DFT results

| Compound | Symmetry | Theory | Static relative permittivity | measured |
|---|---|---|---|---|
| NaVMoO6 | P21/m | r²SCAN | 13.4 | - |
| zinc blende MgSe | F4̄3m | r2SCAN+rVV10 | 6.6 | - |
| TlAg₅CdSe₄ | Cm | r2SCAN+rVV10 | 28.4 | - |
| Sm₄O₄S₃ | Amm2 | r²SCAN | 15.9 | - |
| CsSbF₆ | R3̄ | r2SCAN+rVV10 | 4.4 | - |
| LuOI | C2/m | r2SCAN+D4 | 11.6 | - |
| Ti₂(CN₂)N₂ | P3̄m1 | r2SCAN+rVV10 | 26.9 | - |
| LiZr₂N₃ | Cmcm | r²SCAN | 24.0 | - |
| KNa(IO₃)₂ | P2₁ | r²SCAN | 8.7 | - |
| PbTeO₃ | P2₁/c | r2SCAN+rVV10 | 31.2 | - |
| ScOF | Imma | HSE | 9.1 | - |
| fergusonite NdNbO₄ | - | r²SCAN | 20.6 | static permittivity 19.6 (ceramic, microwave frequency) |
| RbHgScTe₃ | Cmcm | r²SCAN | 26.5 | - |
| KLiBe2F6 | I41/a | r2SCAN+rVV10 | 5.3 | - |
| Ba₄OBr₃Cl₃ | P6₃mc | r2SCAN+rVV10 | 7.9 | - |
| K₂Se₃ | Cmc2₁ | r2SCAN+rVV10 | 8.6 | - |
| Ba₂PbZrO₆ | R32 | r²SCAN | 32.5 | - |
| Ca(N₃)Cl | P2₁/m | r²SCAN | 10.4 | - |
| PdSeO3 | C2/m | r2SCAN+rVV10 | 6.8 | - |
| BaSiN₂ | Cmce | DFT-LDA | 15.5 | - |
| Sr4Bi2O | I4mm | r2SCAN+rVV10 | 21.1 | - |
| K₂Nb₂Si₃O₁₂ | P6̄ | r²SCAN | 8.9 | - |
| BaV₂O₆ | C2/m | r2SCAN+rVV10 | 28.4 | BaV2O6 (C222): static permittivity 11.2 (polycrystal, microwave measurement) |
| LiCuO₂ | C2/m | r²SCAN | 13.5 | - |
| Hf₃Cl₁₀ | P1̄ | r2SCAN+rVV10 | 6.8 | - |
| TlLaGeCl₆ | P3 | r2SCAN+rVV10 | 14.2 | - |
| Na3AlP2 | Ibam | r²SCAN | 14.8 | - |
| TlPd2S3 | R-3m | r2SCAN+rVV10 | 19.4 | - |
| RhTeCl | C2/m | r2SCAN+rVV10 | 13.3 | - |
| NaAsF₆ | Cm | r²SCAN | 3.4 | - |
| Ba₂B₃S₆I | R32 | HSE | 6.6 | - |
| CdGaAlTe₄ | I4̄ | r2SCAN+rVV10 | 10.6 | - |